Computed values

Calculations on Pt2Al3 (P-3m1) (-0.5% uniaxial strain along [0001]) with DFT-PBEsol yield an electron-phonon resistivity at 300 K of 6 μΩ cm.

Calculations on hexagonal ReB2 (P63/mmc, #194) (+0.5% uniaxial strain along [0001]) with DFT-PBEsol yield an electron-phonon resistivity at 300 K of 6 μΩ cm.

With DFT-PBEsol, we obtain for TiTaC2 (P4/mmm, #123) an electron-phonon resistivity at 300 K of 14 μΩ cm.

With DFT-PBEsol, we obtain for B2 ScAg (Pm-3m) (at 10 GPa) (remark: doubtful) an electron-phonon resistivity at 300 K of 19 μΩ cm.

Calculations on PtCu (P-6m2, #187) with DFT-PBEsol yield an electron-phonon resistivity at 300 K of 4 μΩ cm.

In experiments on Ti2InC (P63/mmc), the resistivity is 20 μΩ cm (300 K). With DFT-PBEsol, we obtain for Ti2InC MAX phase an electron-phonon resistivity at 300 K of 12 μΩ cm.

As measured, unstrained TiAl (phase not stated) has a resistivity of 48.5 μΩ cm (fused sample). With DFT-PBEsol, we obtain for γ-TiAl (P4/mmm) (+3% biaxial strain in the (001) plane) an electron-phonon resistivity at 300 K of 20 μΩ cm.

Calculations on Ni2Ga3 (P-3m1, #164) (+2% biaxial strain in the (0001) plane, other dimensions held) with DFT-PBEsol yield an electron-phonon resistivity at 300 K of 9 μΩ cm.

When PdTe2 (P-3m1) at ambient pressure is measured, the resistivity is 23 μΩ cm (single crystal, 295 K, electrical transport). Calculations on CdI2-type PdTe2 (at 1 GPa) with DFT-PBEsol (remark: doubtful: the k-mesh, or the interpolation on it, may be too coarse) yield an electron-phonon resistivity at 300 K of 17 μΩ cm.

Calculations on alpha-NiS (P63/mmc) (at 10 GPa) with DFT-PBEsol yield an electron-phonon resistivity at 300 K of 35 μΩ cm.

Calculations on TaHfC2 (P4/mmm, #123) (on the lattice of TaNbC2) with DFT-PBEsol yield an electron-phonon resistivity at 300 K of 12 μΩ cm.

Experiment gives HfN (Fm-3m) a resistivity of 32 μΩ cm (NaCl type). With DFT (r2SCAN), we obtain for rock-salt HfN (Fm-3m, #225) an electron-phonon resistivity at 300 K of 16 μΩ cm.